compound; symmetry; system; functional; remark; result; experiment
Al1 B5 N3 Sb3; Pm; -; r²SCAN; -; average DOS within approximately ±0.4 eV of the Fermi level 0.237 states/eV per atom; -
PbSrHf2O6; P-6m2; on the lattice of PbSrPt2O6; r²SCAN; -; theoretical electronic band gap 3.03 eV; -
Mo1 S4 W1; P-6m2; uniaxial [0001] strain of +1.5%, laterally clamped; GFN1-xTB (tight binding); doubtful: it relaxed to a cell whose proportions differ from the given one's by over 8%; theoretical electronic band gap 0.93 eV; unstrained Mo1 S4 W1 (alloy, P63/mmc): band gap = 1.4 eV (photoluminescence at ambient conditions)
FeGeSiO6; P2; -; LDA; -; formation energy -1.95 eV per atom; -
Ga1 In3 S2 Se2; P3m1; -1.5% isotropic strain within the (0001) plane; PET-OMAD-S+D3(BJ) (machine-learned potential); -; "strain energy per atom 3.472 meV/atom; mean in-plane stress (negative in compression) -1.504 GPa"; -
Ge3 Si1; R3m; -2% isotropic strain within the (10-10) plane; GFN1-xTB (tight binding); without LO-TO splitting; highest optical phonon frequency at Γ 338 cm^-1; -
Al1 C1 N1 W1; P3m1; -; PBEsol; -; atomic volume 11.8 Å3/atom; -
Be2 P2 Ta1 V1; P-6m2; -; PBE; -; "average DOS within approximately ±0.2 eV of the Fermi level 0.758 states/eV per atom; spin polarization near EF 29.70 %; largest on-site spin moment 1.084 Bohr magnetons"; -